## SrAcCoO₄ (Ama2)
HSE results
computed E_g: 0.00 eV

## GdDyCu₂O₄ (P3̄m1)
HSE results
remark: 4f levels left out
computed minimum direct band gap: 4.03 eV

## Pt₄Zn₃In (I4/mmm)
r²SCAN results
Re ε_r at 633 nm wavelength: -4.6
imaginary permittivity ε″ at 633 nm: 12

## Y₃AuC (Pnma)
r²SCAN results
Re ε_r at 633 nm wavelength: 2.5
imaginary permittivity ε″ at 633 nm: 14

## SrYAuTe2Se (Cmcm)
r²SCAN+rVV10 results
ΔH_f: -1.48 eV atom⁻¹

## Na₄Np₃PuS₈ (R3̄m)
r²SCAN results
magnetic moment per atom: 1.06 μ_B/atom

## ReF₅ (C2/c)
r²SCAN+rVV10 results
ΔH_f: -2.31 eV atom⁻¹

## CaTi2O4-type MgAl₂O₄
r²SCAN results
rigidity modulus: 134 GPa
E: 334 GPa
Poisson ratio: 0.24
theoretical density: 3.96 g/cm^3
bulk modulus: 218 GPa
Ranganathan–Ostoja-Starzewski anisotropy index: 0.77
experiment: bulk modulus = 204 GPa (powder, X-ray diffraction in a helium-loaded diamond anvil cell); MgAl2O4 (Fd-3m): shear modulus = 107.8 GPa (293 K, resonant sphere technique), Young's modulus = 280 GPa (ceramic, 298 K, extrapolated to zero porosity); MgAl2O4 (spinel): density = 3.6 g/cm³ (polycrystal, true density of electrofused product, pores excluded); MgAl2O4 (spinel, Fd-3m): Poisson's ratio = 0.26 (ceramic, Raytran spinel)

## Ca₂Cu₃AuSn₄ (P4̄m2)
r²SCAN results
average QTAIM charge of Ca: 1.43 e
average QTAIM charge of Cu: -0.41 e
average QTAIM charge of Au: -1.04 e
average QTAIM charge of Sn: -0.15 e

## CuSbAsO₆ (C2/c)
r²SCAN results
bulk elastic modulus: 119 GPa

## C₁₂H₂₈N₆NiO₆ (P1̄)
r²SCAN+rVV10 results
magnetic moment per atom: 0.04 μ_B/atom

## Sc₃RhGaAl₂Sn₂ (Amm2)
r²SCAN results
ε_2 at 3 eV excluding the intraband (Drude) term: 19
ε_2 at 5 eV excluding the intraband (Drude) term: 9.5